Simulation summary

Crystal, Symmetry, Theory, Remark, Result, measured
cubic magnesium germanide, -, RPBE, "of the electrons alone, at long wavelengths", n 4.13; double refraction 0.000, refractive index = 3.73
CoP3, Im-3, revPBE+D3, -, enthalpy of formation -0.62 eV per atom, formation enthalpy = -64 kcal/mol (298 K)
Tl2Hg3Te4, C2/c, r²SCAN0, -, calculated band-gap energy 2.41 eV, optical gap = 0.9 eV (at an unstated temperature)
Be4B, P4/nmm, r²SCAN+D3, -, V/N 7.7 Å3/atom, volume = 8.00 Å³/atom (diffraction)
B2 nickel monoaluminide, -, "PET-OMat (a learned potential that was trained on PBE), at its own relaxed structure and not DFT's", -, V/N 12.0 Å3/atom, volume = 11.96 Å³/atom (diffraction)
MnSiO3, P21/c, r²SCAN+D4, -, enthalpy of formation -2.65 eV per atom, "MnSiO3 (rhodonite, P-1): formation enthalpy = -1319 kJ/mol (298.15 K)"
rock-salt SrS, Fm-3m, revTPSS, -, a-axis length 6.041 Å, a = 6.02 Å (cubic)
scheelite-type potassium periodate, -, HSE06, -, electronic dielectric constant 2.45, -
rhombohedral bismuth, -, r²SCAN+D3, -, bulk modulus 34 GPa, bulk modulus = 32.6 GPa
monoclinic Bi₇O₅F₁₁, #5, r2SCAN, -, a-axis length 13.547 Å; length of lattice vector b 5.536 Å; length of lattice vector c 9.178 Å; β angle 95.73 degrees, "a = 13.524, b = 5.529, c = 9.189 Å (293 K, powder X-ray diffraction, on the paper's own axes)"
rhombohedral lithium tungstate (Li₂WO₄), #148, r²SCAN+D4, -, calculated smallest direct gap 5.68 eV, -
A15 V₃Sn, -, SCAN, -, enthalpy of formation -0.15 eV per atom, "formation enthalpy = -66.9 kJ/mol (cubic, 298 K)"
monoclinic BaAl₄Se₇, #7, r²SCAN+D3, -, a-axis length 7.645 Å; length of lattice vector b 6.520 Å; length of lattice vector c 14.696 Å; β angle 121.15 degrees, -
tetragonal InAlP₂, #122, LAK, -, enthalpy of formation -0.62 eV per atom, -
cubic trimanganese silicide (Mn₃Si), #225, BLYP, -, V/N 11.7 Å3/atom, volume = 11.71 Å³/atom (diffraction)
cubic thoria (ThO₂), #225, BEEF-vdW, -, calculated smallest direct gap 4.48 eV, band gap = 5.5 eV (approximate)
anatase titanium dioxide, #141, r²SCANh, -, a-axis length 3.766 Å; length of lattice vector c 9.562 Å, "a = 3.79, c = 9.51 Å (anatase)"
cubic double perovskite Ba₂YbTaO₆, -, revPBE, -, V/N 15.5 Å3/atom, volume = 14.77 Å³/atom (diffraction)
K2PdSe10, Pbam, LAK, -, calculated band-gap energy 1.29 eV, -
B1 lithium chloride, -, optB86b-vdW, -, calculated band-gap energy 6.47 eV, "band gap = 9.4 eV (rock salt, mostly low-temperature values)"
cubic LiCu₃TiS₄, #215, PBE+D3, -, a-axis length 5.405 Å, "a = 5.506 Å (single crystal, 293 K, single-crystal X-ray diffraction)"
CrOCl, Pmmn, PBEsol, -, V/N 16.4 Å3/atom, -
monoclinic Na₂In₂GeSe₆, #9, LDA, -, calculated band-gap energy 1.26 eV, band gap = 2.47 eV (monoclinic)
mullite-type BiMn₂O₅, -, PBE0, -, Mn spin moment 3.27 μB, -